Computed values

r²SCAN0 gives ordered scheelite-type Bi3FeMo2O12 a local spin moment on Fe of 3.96 μB.
In the lab, FeAl (Pm-3m) shows an ordered moment of 0 μB (for Fe). DFT-LDA predicts that B2 FeAl has a local spin moment on Fe of 0.64 μB.
As measured, SmFeO3 (Pnma) has an ordered moment of 3.692 μB (single crystal, for Fe, single-crystal neutron diffraction at 300 K). r²SCAN0 predicts that orthoferrite SmFeO3 (remark: 4f moments left out) has a local spin moment on Fe of 4.05 μB.
As measured, FePd3 (Pm-3m) has an ordered moment of 2.73 μB (ordered AuCu3 type, for Fe) and an ordered moment of 0.5 μB (Cu3Au type, for Pd). r²SCAN0 predicts that L12 FePd3 has a local spin moment on Fe of 3.94 μB and a local spin moment on Pd of 0.34 μB.
PBE0 predicts that orthorhombic FeTe2 has a local spin moment on Fe of 0.00 μB.
r²SCAN+rVV10 gives CaFeSi2O6 in C2/c a local spin moment on Fe of 3.43 μB.
AM05 gives filled skutterudite LaFe4Sb12 a local spin moment on Fe of 0.20 μB.
Measurements on FeCr2S4 (Fd-3m) find an ordered moment of 4.2 μB (for Fe, at 4.2 K, by neutron diffraction, on a powder) and an ordered moment of 2.64 μB (cubic spinel, for Cr, 4 K, neutron powder diffraction). revPBE+D3 predicts that spinel FeCr2S4 (remark: D3 may have made this false) has a local spin moment on Fe of 2.91 μB and a local spin moment on Cr of 2.58 μB.
Experimentally, Fe3Ga (Fm-3m) has an ordered moment of 1.5 μB (for Fe, 298 K, site A). optB86b-vdW predicts that D03 Fe3Ga in Fm-3m has a local spin moment on Fe of 2.42 μB.
As measured, NaFeO2 (Pna21) has an ordered moment of 4.2 μB (β, for Fe, 290 K). HSEsol gives β-NaFeO2 a local spin moment on Fe of 3.69 μB.
BEEF-vdW predicts that o-Fe7C3 in Pnma, orthorhombic has a local spin moment on Fe of 2.04 μB.
r2SCAN meta-GGA predicts that orthorhombic TmFeO3 (remark: 4f moments left out) has a local spin moment on Fe of 3.79 μB.